Simulation summary

TiSiC₂ (P6₃mc); GGA-PBE; mean atomic volume 11.8 Å^3/atom
ordered In₀.₅Ga₀.₅Se (R3m), 2D slab, 3 layers; revTPSS (remark: doubtful); CBM depth below vacuum 4.29 eV
Ge (I4₁/amd), under +1% of biaxial strain in the (001) plane; GGA-PBE; density of states within about 0.4 eV of the Fermi energy 0.035 states/eV per atom
rhombohedral BaTiO₃; GGA-PBEsol; unit cell dimension a 5.658 Å; cell length c 6.956 Å [expt.: a = 5.657, c = 6.957 Å (diffraction)]
ZrGeS₃Se (P3m1), substitutional phosphorus impurity at the sulfur site (PS) (site 2 of 3), 16.7% P; LDA; density of states within about 0.4 eV of the Fermi energy 0.294 states/eV per atom
thortveitite-type Lu₂Si₂O₇; HSEsol; theoretical bandgap 6.42 eV [expt.: optical gap = 7.15 eV (10 K, exciton peak in synchrotron VUV luminescence excitation)]
Rh₂CdSn (Fm3̄m); GGA-PBEsol (remark: doubtful); density of states within about 0.4 eV of the Fermi energy 0.472 states/eV per atom
Li₂SnN₂ (P3̄m1), (112̄0)-oriented surface, 6.5 Å film; revPBE+D3(BJ) (remark: doubtful: it includes the strain energy of another functional's geometry); surface formation energy 2.16 J/m^2
Mn₃VFe₄Co₄Si₄ (P4̄3m); PET-OMat-S (machine-learned potential); mean atomic volume 11.1 Å^3/atom
WTeSe (P6₃mc); HSE06@PBE; theoretical bandgap 1.18 eV
CdZnSnO₄ (Pmma), substitutional antimony impurity at the tin site (SbSn), 1 in 4; GGA-PBE (remark: doubtful); substitutional energy 0.89 eV
AlTaO₄ (C2/m), (001)-oriented surface, 6.1 Å film; HSE03; theoretical direct band gap 5.768 eV
ordered Ta₀.₅Nb₀.₅N (P6̄m2), neutral oxygen in an interstitial position (Oᵢ), 36-atom cell, from the pure elements; RPBE (remark: doubtful: it includes the strain energy of another functional's geometry); E_f 1.97 eV
HfO₂ (Pbca), (001)-oriented surface, 5.1 Å film; optB88-vdW; VBM depth below vacuum 7.69 eV
CsNiCl₃ (P6₃/mmc), (112̄0)-oriented surface, 10.6 Å film; GGA-PBEsol; surface formation energy 0.19 J/m^2
marcasite-type RuSb2 (Pnnm), (100) surface, 12.0 Å film; revTPSS; vacuum work function 4.57 eV